Computed values

| crystal | space group | system | theory | remark | result | experimental value |
|---|---|---|---|---|---|---|
| tetragonal TiRh | - | - | DFT-r2SCAN | - | electronic DOS in a window of about ±0.2 eV centered on the Fermi energy 1.162 states/eV per atom; average band velocity magnitude at EF 3.702 10⁵ m/s | - |
| Hf4C2AsSe | P-6m2 | -2.25% biaxial strain in the (0001) plane, other dimensions held | TPSS | - | electronic DOS in a window of about ±0.2 eV centered on the Fermi energy 0.292 states/eV per atom | - |
| AuTaS₃ | Cmcm | at p = 4 GPa | DFT-r2SCAN | - | electronic DOS in a window of about ±0.2 eV centered on the Fermi energy 0.035 states/eV per atom | - |
| Rh₄NiCu | P3m1 | - | DFT-r2SCAN | - | electronic DOS in a window of about ±0.2 eV centered on the Fermi energy 1.185 states/eV per atom; spin polarization near the Fermi level -12.58 %; max. atomic spin moment ms 1.002 μB | - |
| Zr2SiGe3 | C2 | on the lattice of Ti2SiGe3 | DFT-PBEsol | - | electronic DOS in a window of about ±0.2 eV centered on the Fermi energy 0.293 states/eV per atom | - |
| Mn₅Co | P6̄2m | +4.5% [0001]/[112̄0] shear strain | DFT-PBEsol | - | electronic DOS in a window of about ±0.2 eV centered on the Fermi energy 1.271 states/eV per atom; ΔE vs. the undeformed cell 10.17 meV atom⁻¹; shear stress σs 6.873 GPa | - |
| AlB2-type chromium diboride | - | +3% (0001) biaxial strain, out-of-plane dimension fixed | LDA (VWN) | - | electronic DOS in a window of about ±0.2 eV centered on the Fermi energy 0.947 states/eV per atom; average band velocity magnitude at EF 2.513 10⁵ m/s; spin polarization near the Fermi level 51.56 %; max. atomic spin moment ms 0.484 μB | unstrained CrB2 (hexagonal C32 (AlB2-type), P6/mmm): ordered moment = 0.5 μB (single crystal, for Cr, neutron scattering) |
| BaZnSb₂ | P4/nmm | +1.6% equibiaxial strain in (001) | HSE12s | doubtful | electronic DOS in a window of about ±0.2 eV centered on the Fermi energy 0.112 states/eV per atom | - |